DFT results

orthorhombic Li8SiGeO8 (Amm2), +1.6% strain along [010], no Poisson relaxation / DFT-PBE / m_h* (harmonic average over directions) 2.640 m0
monoclinic Pb8S3Se5 (P2/m) / MACE-MPA-0 (machine-learned potential) / energy relative to the Pm ordering -0.471 meV per atom
InGaAl2Se6 (R3) / SevenNet-l3i5 (machine-learned potential) (remark: without LO-TO splitting) / ω_max(Γ) 269 cm⁻¹
cadmium(II) telluride (CdTe), -1% equibiaxial strain in (001) / PBE0 / calculated minimum vertical band gap 2.064 eV [measured: unstrained CdTe (cubic, F-43m): band gap = 1.45 eV]
Pb5Se2Te3 (C2/m) / DFT-PBEsol / d_min(Te–first shell) 3.164 Å / longest Te–X distance (X = first-shell neighbor) 3.255 Å
hexagonal tantalum monophosphide (TaP) (P-6m2) / DFT-PBE / volume per atom 15.9 Å^3/atom
half-Heusler TiCoAs / DFT-PBEsol / volume per atom 14.2 Å^3/atom
hexagonal intermetallic NiAuIn (P6_3/mmc) / DFT-r2SCAN / D(E) averaged from about 0.2 eV below to about 0.2 eV above E_F 0.541 states/eV per atom
tetragonal Sr6CN2Te (P4/mmm) / DFT-PBE / volume per atom 26.8 Å^3/atom
SrPbO3 (Imma) / vdW-DF-cx / conduction-band effective mass 0.42 m0
rhombohedral TiSn3S8 (titanium tin sulfide) (R-3m), +2% axial strain in the [11-20] direction / DFT-HSE06 / calculated minimum vertical band gap 1.275 eV
monoclinic Ge3Si5 (Cm), +1.5% strain along [100], no Poisson relaxation / PET-OMat-S (machine-learned potential) / lowest zone-center optical phonon frequency (negative if imaginary) 79.77 cm⁻¹
cubic perovskite thallium manganese trifluoride / DFT (LDA) (remark: not the ground state; doubtful: it includes the strain energy of another functional's geometry) / enthalpy of formation -2.22 eV atom⁻¹
MgCd3O4 (P3m1) / SevenNet-0 (machine-learned potential) / enthalpy of formation -1.41 eV atom⁻¹
triclinic lithium orthogermanate (Li4GeO4) (P-1) / PET-OMat-S (machine-learned potential) / volume per atom 10.1 Å^3/atom [measured: Li4GeO4 (Cmcm): volume = 9.60 Å³/atom (diffraction)]
orthorhombic magnesium silicon diphosphide (MgSiP2) (Pna2_1) / DFT (LDA) / calculated energy gap 1.73 eV [measured: MgSiP2 (chalcopyrite, I-42d): band gap = 2.03 eV (298 K, pseudodirect, E perpendicular to c, photoconductivity)]
MgZnO2 (P3m1), P3m1 order with 33% unlike pairs / MACE-MPA-0 (machine-learned potential) / energy relative to the P3m1 ordering with 17% unlike pairs -2.029 meV per atom
InSb3Se4Te2, free-standing 2D crystal / DFT-PBEsol / calculated energy gap 0.51 eV
orthorhombic Ba2SrHf3O9 (barium strontium hafnium oxide) (Pmm2) / DFT-r2SCAN (remark: doubtful) / conduction-band effective mass 0.49 m0
trigonal RbAu3Se2 (rubidium gold selenide) (P-3m1) / DFT-PBEsol / calculated energy gap 1.07 eV
MgMnSeTe (Pm), +2% uniaxial strain along [001] / DFT-PBEsol / unit-cell edge length a 6.842 Å / b lattice parameter 3.932 Å / cell length c 7.011 Å / mass density 5.356 g/cc / nearest-neighbor distance averaged over all atoms 2.738 Å / d_min(Te–first shell) 2.809 Å
alpha-Ti (P63/mmc) / DFT-PBEsol (remark: without LO-TO splitting) / ω_max(Γ) 194 cm⁻¹
B2 TiRu (Pm-3m), pressurized to 5 GPa / DFT-PBEsol / unit-cell edge length a 3.024 Å / mass density 8.945 g/cc / nearest-neighbor distance averaged over all atoms 2.619 Å / d_min(Ti–first shell) 2.619 Å / longest Ti–X distance (X = first-shell neighbor) 2.619 Å / relative volume change -2.033 % [measured: TiRu (B2, Pm-3m) at ambient pressure: a = 3.067 Å]
rhombohedral intermetallic Ru2CoAgAl4 (R-3m) / SevenNet-0 (machine-learned potential) / volume per atom 13.7 Å^3/atom